Computed values

The (11-20) surface of ScCuTe2 (space group P3m1) (4.2 Å film) was studied in RPBE, where its ionization energy equals 4.9 eV.
Within HSE06, an isolated sheet of ordered Hf0.5Zr0.5Se2 is found to have an ionization energy of 6.0 eV.
t-ZrO2(1 0 0) surface (5.4 Å film) was studied in LDA, where its ionization energy equals 5.1 eV.
HgZn5Te6(0 1 0) surface (space group Cm) (13.0 Å film) was studied in HSE06@PBE, where its ionization energy equals 5.5 eV.
Mg2CdHg2S5(1 0 0) surface (space group I-4m2) (6.1 Å film) was studied in LDA (remark: doubtful: the cells may differ in a second way, such as a distortion that only some of them made, so their differences needn't come from the stated change), where its ionization energy equals 5.9 eV.
Within HSEsol, GeSc2Se2Te2(1 0 0) surface (space group Imm2) (8.4 Å film) is found to have an ionization energy of 4.8 eV.
Within PBE, the (11-20) surface of Ga2NAs (space group R3m) (3.6 Å film) is found to have an ionization energy of 4.4 eV.
Within HSE06@PBE, an isolated sheet of PtZnO2 (space group P4/nmm) (3 layers) is found to have an ionization energy of 6.8 eV.
Within HSE06@PBE, an isolated sheet of PbSe (space group Cmcm) (1 layer) is found to have an ionization energy of 4.8 eV.
w-BN(10-10) surface (space group P6_3mc) (6.6 Å film) was studied in revPBE, where its ionization energy equals 5.6 eV.
Within r2SCAN+D3(BJ), an isolated sheet of InGaSeTe (space group R3m) (1 layer) (remark: doubtful) is found to have an ionization energy of 6.1 eV.
Within PBEsol, cubic ZnTe(1 1 0) surface (19.3 Å film) is found to have an ionization energy of 5.1 eV. Experimentally, it has an ionisation energy of 5.76 eV ((110) face).
Within HSE06@PBE, an isolated sheet of SnPtSSe3 (space group C2/m) (1 layer) (remark: doubtful) is found to have an ionization energy of 5.8 eV.
Within r2SCAN+D3(BJ), an isolated sheet of CdCl2 (space group R-3m) (2 layers) is found to have an ionization energy of 8.4 eV.
A sheet of W2Se3Te (space group Pmn21) (1 layer) was studied in r2SCAN (remark: doubtful), where its ionization energy equals 4.9 eV.
PtSnSe(0 0 1) surface (space group P2_13) (6.4 Å film) was studied in PBE, where its ionization energy equals 5.3 eV.